Calculated properties

According to DFT-r2SCAN, the (10-10) surface of α-Zr [P63/mmc] (8.3 Å film) has a theoretical electronic band gap of 0.00 eV. Experiment gives bulk Zr (P63/mmc) a band gap of 0 eV (a metal, no gap). According to DFT-PBEsol, a (100) slab of ordered Zr₀.₅Ti₀.₅Si [Pmn2₁, orthorhombic] (5.6-Å-thick slab) (remark: doubtful: it includes the strain energy of another functional's geometry) has a γ_surf of 2.06 J m⁻². At the HSE06@PBE level, a thin film exposing the (110) face of cadmium(II) selenide (around 9 angstroms thick, outermost selenium swapped out for sulfur) shows a VBM depth below vacuum of 6.43 eV. According to DFT-PBEsol, a neutral O vacancy in Lu2O3 [Ia-3] (40-atom cell) has a mean outward displacement of first-shell atoms from the defect site of 0.035 angstrom and a greatest distance moved by any host atom of 0.061 angstrom. According to DFT-r2SCAN, rock-salt AgBr [Fm-3m] has a highest phonon frequency at q = 0 for the cell used in the calculation of 129.6 1/cm. At the PET-OMat-S (machine-learned potential) level, AuPdZn₂ [Fm3̄m, cubic] shows a cell volume per atom of 15.3 Å^3/atom. At the DFT-PBE level, a (110) slab of Ru₂ZnSi [P4/mmm, tetragonal] (4.1-Å-thick slab) (remark: doubtful: it includes the strain energy of another functional's geometry) shows a γ_surf of 1.97 J m⁻². At the optB88-vdW level, I incorporated on the Se sublattice (I_Se) (site 5 of 5) in ordered Cd₀.₂Zn₀.₈Se [Cm, monoclinic] (1-in-15 replacement) (remark: doubtful: the moment doesn't fit the electron count, so bands are partly filled on this k-mesh) shows a theoretical widest band gap in the vicinity of the Fermi level of 0.944 eV and a theoretical HOMO-LUMO energy gap ΔEHL of 0.000 eV. As measured, Cd0.2Zn0.8Se (alloy, zincblende, F-43m) has a band gap of 2.37 eV (film, 300 K, spectroscopic ellipsometry). At the DFT-PBEsol level, a neutral B interstitial in Nb2CN [R-3m] (28-atom cell) shows a mean density of states in a window of roughly ±0.4 eV centred on EF of 0.370 states/eV per atom. According to DFT-PBEsol, a (100) slab of AuIn₄ [C2/m, monoclinic] (12.1-Å-thick slab) has a γ_surf of 0.53 J m⁻². At the DFT-PBEsol level, a thin film exposing the (100) face of SrAl₄ (around 11 angstroms thick, outermost aluminum swapped out for indium) shows a ⟨dNN⟩ of 2.820 angstrom, a geometric thickness (center to center of the outermost atoms) of 9.458 angstrom and a substituent–host NN distance in the slab of 2.814 angstrom. According to DFT-r2SCAN, a nanosheet of AlGaSeS (remark: doubtful) has a CBM depth below vacuum of 3.69 eV. According to PET-OMat-S (machine-learned potential), FeNi₆ [C2/m, monoclinic] has a B0 of 170 GPa. According to DFT-PBEsol, MgHgSeTe [R3m] has a minimum optical phonon frequency ω_min at the Γ point (imaginary modes negative) of 20.20 1/cm. According to DFT-PBEsol, the (010) surface of InScN2 [Cm] (3.5 Å film) has a ⟨dNN⟩ of 2.079 angstrom, a film thickness measured between the outermost atomic centers of 1.690 angstrom and a shortest nearest-neighbor distance of 2.043 angstrom. At the vdW-DF level, a (001) slab of zinc tungsten oxide [P2/c, monoclinic] (7.5-Å-thick slab) shows a γ_surf of 1.12 J m⁻². According to DFT-r2SCAN, ZrGeSi [F222, orthorhombic] has a mean density of states in a window of roughly ±0.4 eV centred on EF of 0.310 states/eV per atom. At the HSEsol level, a (001) slab of barium dihydride [Pnma, orthorhombic] (3.9-Å-thick slab) shows a VBM depth below vacuum of 4.41 eV. According to DFT-PBEsol, a (110) slab of TiMoSi₄ [F222, orthorhombic] (4.0-Å-thick slab) has a work function Φ of 4.16 eV. At the DFT (LDA) level, a (110) slab of elemental iron [Fm3̄m, cubic] (8.4-Å-thick slab) (remark: doubtful: it includes the strain energy of another functional's geometry) shows a γ_surf of 3.91 J m⁻². As measured, Fe (δ, Im-3m) has a mean surface energy of 2.22 J/m² (high temperature, printed temperature unit doubtful). At the DFT-PBE level, a (100) slab of chalcostibite copper antimony disulphide (15.0-Å-thick slab) shows a CBM depth below vacuum of 4.82 eV. Experiment gives CuSbS2 (Pnma) an electron affinity of 3.43 eV (XPS). According to DFT-PBEsol, a (110) slab of Hf₂RuNi [P4/mmm, tetragonal] (9.1-Å-thick slab) has a work function Φ of 3.82 eV. At the HSE06@PBE level, a (010) slab of scotlandite (lead sulphite) (5.3-Å-thick slab) shows a theoretical smallest direct gap of 4.522 eV. According to DFT-r2SCAN, beta-Si3N4 [P63/m] has a unit-cell edge length a of 7.604 angstrom, a c of 2.905 angstrom, a crystal density of 3.202 g cm⁻³, a ⟨dNN⟩ of 1.731 angstrom and a shortest nearest-neighbor distance of 1.729 angstrom. Experimentally, it has a = 7.602, c = 2.907 Å (β) and a density of 3.19 g/cm³ (β, hexagonal, theoretical density). At the HSE06@PBE level, a (100) slab of HfSnO₄ [Cmmm, orthorhombic] (10.1-Å-thick slab) shows a theoretical smallest direct gap of 3.044 eV. According to DFT-PBE, SnPtSe₄ [Imma, orthorhombic] has a unit-cell edge length a of 7.585 angstrom, a length of lattice vector b of 7.801 angstrom, a c of 10.76 angstrom, a crystal density of 6.572 g cm⁻³, a ⟨dNN⟩ of 2.571 angstrom and a shortest nearest-neighbor distance of 2.538 angstrom. According to DFT-PBE, a neutral Si antisite on the Ge site (Si_Ge) in Si₄Ge₃C [P4̄3m, cubic] (supercell size: 32 atoms) has a mean density of states in a window of roughly ±0.4 eV centred on EF of 0.093 states/eV per atom. At the DFT-PBEsol level, a (100) slab of HfNiSi₂ [Pmn2₁, orthorhombic] (7.7-Å-thick slab) (remark: doubtful: it includes the strain energy of another functional's geometry) shows a γ_surf of 1.72 J m⁻². According to PET-OMat-S (machine-learned potential), I incorporated on the S sublattice (I_S) (site 2 of 2) in tantalum disulphide [R3̄m, rhombohedral] (1-in-16 replacement) (remark: doubtful: it includes the strain energy of another functional's geometry) has a substitution energy E_sub of 0.97 eV. According to DFT-PBEsol, a (010) slab of HfZr₂TiN₂ [Amm2, orthorhombic] (7.6-Å-thick slab) has a work function Φ of 3.38 eV. At the DFT-r2SCAN level, In incorporated on the Al sublattice (In_Al) (site 1 of 2) in C14 zirconium dialuminide (1-in-24 replacement) shows a unit-cell edge length a of 5.292 angstrom, a c of 8.763 angstrom, an average distance from the impurity site to the 6 nearest atoms of 2.722 angstrom and a relative change in volume per atom of 0.987 %. At the DFT (LDA) level, a thin film exposing the (111) face of caesium hexachlorogermanate (around 11 angstroms thick, outermost cesium swapped out for lithium) shows a CBM depth below vacuum of 6.09 eV.